- CH4 (I-43m), at p = 1.5 GPa: TASK computed electronic band gap 11.42 eV
- Hf1 Na1 Nb1 O6 Sr1 (P4/nmm): HSE06 mean atomic volume 13.0 Å³/atom
- Ag2 Al1 Sb1 Se4 (Ama2): PBEsol computed electronic band gap 0.00 eV
- ordered HgMn3S3.5Se0.5 (P3m1): r²SCAN (remark: not the ground state) density 4.529 g/cc, mean NN distance 2.455 angstrom, a-axis lattice constant 4.079 angstrom, c 26.31 angstrom, average nearest-neighbor distance at the 4-coordinate Mn site 2.464 angstrom
- epsilon-Bi2O3, -1.2% biaxial strain parallel to (001): r²SCAN mean atomic volume 17.7 Å³/atom; vs measured: unstrained Bi2O3 (Pccn): volume 17.62 Å³/atom (293 K, diffraction)
- Fe1 Mn1 (P4/mmm): RPA@PBEsol (remark: doubtful: it includes the strain energy of another functional's geometry) ΔE relative to the CuPt-type structure -5.84 meV/atom
- ordered ScCuGe0.5Si0.5Sb (P-4m2): HSE06 electronic density of states near the Fermi level (within about 0.2 eV) 0.384 states/eV per atom, Hill-averaged shear modulus G_H 42.29 GPa, E_Hill 108.8 GPa, C11 140.4 GPa, C12 73.48 GPa, C13 64.17 GPa
- ordered Mg0.5Zn0.5SnP2O8 (C2/m), +3% biaxial strain parallel to (001): r²SCAN hole effective mass (harmonic mean over directions) 2.345 m_e, total energy per atom referenced to zero strain 16.53 meV/atom, average in-plane stress (tensile positive) 7.761 GPa
- Ca2 Cu2 Mg1 (Immm): PBEsol mean atomic volume 22.2 Å³/atom
- Mn1 Pt9 Ta2 (P4/mmm), at the lattice parameters of Zr2MnPt9: HISS computed electronic band gap 0.00 eV
- Ag2PbMo2O8 (R-3m): revTPSS electron effective mass m* 1.38 m_e
- Ag2 Al1 Mg1 Sc4 (R-3m), ε_[11-20] = +1.5%, uniaxial: r²SCAN c 23.99 angstrom, density 4.454 g/cc, mean NN distance 2.930 angstrom, shortest Ag nearest-neighbour distance 2.907 angstrom, longest center-to-vertex distance in the Ag coordination polyhedron 3.579 angstrom, strain averaged over the two transverse directions -0.437 %
- NaInO2 (R-3m): r²SCAN mean atomic volume 12.4 Å³/atom
- Ge2 Mg1 Ni1 (Cmcm): r²SCAN+rVV10 mean atomic volume 16.3 Å³/atom
- AgSn (Pm-3m): r²SCAN E_form 0.21 eV per atom
- S5 Se3 Ta1 W3 (Cm), -1% biaxial strain parallel to (100): r²SCAN+D3(BJ) longest center-to-vertex distance in the S coordination polyhedron 2.445 angstrom, relative change in the (100) interplanar spacing 0.367 %